Benchmark for OsSe2 (Pa-3)

Formation energy: calculated: DFT-HSE06 -0.352 eV/atom; HSE06+D3 -0.438 eV/atom; DFT (LDA) -0.269 eV/atom; DFT-PBE -0.17 eV/atom; DFT-r2SCAN -0.269 eV/atom; PET-MAD (a learned potential that was trained on r²SCAN), at its own relaxed structure and not DFT's -0.287 eV/atom; optB86b-vdW -0.19 eV/atom; DFT-PBEsol -0.248 eV/atom; RPA, on the r²SCAN structure -0.29 eV/atom; AM05 -0.211 eV/atom; RPBE -0.051 eV/atom; HSEsol -0.419 eV/atom; r²SCAN0 -0.427 eV/atom; PBE0 -0.365 eV/atom | lab: -120.1 kJ/mol, or -0.4149 eV/atom (formation enthalpy, 298.15 K); -136 kJ/mol, or -0.4698 eV/atom (formation enthalpy, powder, 298 K, torsion effusion decomposition pressures)
Volume: calculated: DFT-HSE06 17.46 Å³/atom; DFT-PBEsol 17.49 Å³/atom; r²SCAN+rVV10 17.62 Å³/atom; DFT (LDA) 17.15 Å³/atom; revTPSS 17.58 Å³/atom; r²SCAN-L 18.14 Å³/atom; rVV10 18.89 Å³/atom; PBE0 17.47 Å³/atom; MACE-MPA-0 (machine-learned potential) 17.9 Å³/atom; DFT-PBE 18.08 Å³/atom; HSEsol 17.1 Å³/atom; vdW-DF3-opt2 17.89 Å³/atom; DFT-r2SCAN 17.78 Å³/atom; MS2 17.42 Å³/atom | lab: 17.52 Å³/atom (diffraction)
Cohesive energy: calculated: RPA, on the r²SCAN structure 4.76 eV/atom; DFT-PBE 4.72 eV/atom; DFT-r2SCAN 4.66 eV/atom; r²SCAN+rVV10 4.95 eV/atom | lab: 4.42 eV per atom (heats of formation)
Lattice constant a: calculated: revTPSS 5.953 Å; DFT (LDA) 5.904 Å; vdW-DF2 6.229 Å; r²SCAN+D3 5.951 Å; DFT-HSE06 5.939 Å; r²SCAN0 5.928 Å; OFR2 5.952 Å; PBE0 5.941 Å; DFT-PBEsol 5.943 Å; B3LYP 6.052 Å; HSEsol 5.898 Å; DFT-PBE 6.011 Å; revPBE 6.033 Å; DFT-r2SCAN 5.98 Å | lab: 5.945 Å (pyrite type); 5.93 Å (C2 (pyrite type)); 5.94 Å (C2 (pyrite type), diffraction)